Calculated properties

Experiment gives PrRh2Ge2 (I4/mmm) a volume of 17.95 Å³/atom (diffraction). Calculations on PrRh2Ge2 [#139] with PBE yield a volume per atom of 18.6 Å3/atom. With HSEsol, we obtain for Rb3SbSe3 [P213] a total magnetic moment per atom of 0.00 μB per atom. As measured, NaPO3 (P21/c) has a volume of 13.12 Å³/atom (diffraction). Calculations on NaPO3 [R32] with r2SCAN yield a volume per atom of 13.4 Å3/atom. With r2SCAN, we obtain for CaFe2SnO6 [#15] a formation energy per atom of -2.08 eV atom⁻¹. With r2SCAN+U, we obtain for KFe2F6 [P4/nmm] a computed minimum direct energy gap of 3.09 eV. With HSE06, we obtain for RbTlSe2 [#140] a computed minimum direct energy gap of 1.96 eV. With PBE0, we obtain for LuBrF2 [#164] a computed minimum direct energy gap of 6.16 eV, a density of 6.57 g/cm3 and a ΔE vs. competing phases of 109 meV per atom. With HSE06, we obtain for Na2TmScO4 [#166] (remark: 4f levels left out) a computed minimum direct energy gap of 6.31 eV. Calculations on Fe2AlSi [Fm-3m] with r2SCAN (remark: the magnetic order is undecided) yield a largest atomic magnetic moment of 0.20 Bohr magnetons, a μ_0M_s of 0.10 T, a Fermi-level spin polarization magnitude of 54 % and an energy advantage of parallel spin alignment over the best alternative arrangement of 3 meV per magnetic atom. Experimentally, Cs2SnGeBr6 (alloy, Pm-3m) has a band gap of 1.9 eV (diffuse reflectance). Calculations on Cs2SnGeBr6 [#225] with HSE06 yield a computed band gap of 0.78 eV. Experiment gives AlN (P63mc) a shear modulus of 131 GPa and a Young's modulus of 340 GPa. With PBE, we obtain for B1 AlN a shear modulus of 215 GPa and a modulus of elasticity in tension of 503 GPa. With PBE, we obtain for Mg2Ir [#139] a total magnetic moment per atom of 0.00 μB per atom. Calculations on VWC2 [#166] with r2SCAN yield a compression modulus of 346 GPa. With HSE06, we obtain for BaMgHgAs2 [#156] a computed band gap of 0.19 eV. With r2SCAN+rVV10, we obtain for PbTaO4 [#13] a total magnetic moment per atom of 0.00 μB per atom. In the lab, ZnTe (F-43m) shows a volume of 28.08 Å³/atom (diffraction). With PBE, we obtain for ZnTe [P-43m] a volume per atom of 29.5 Å3/atom.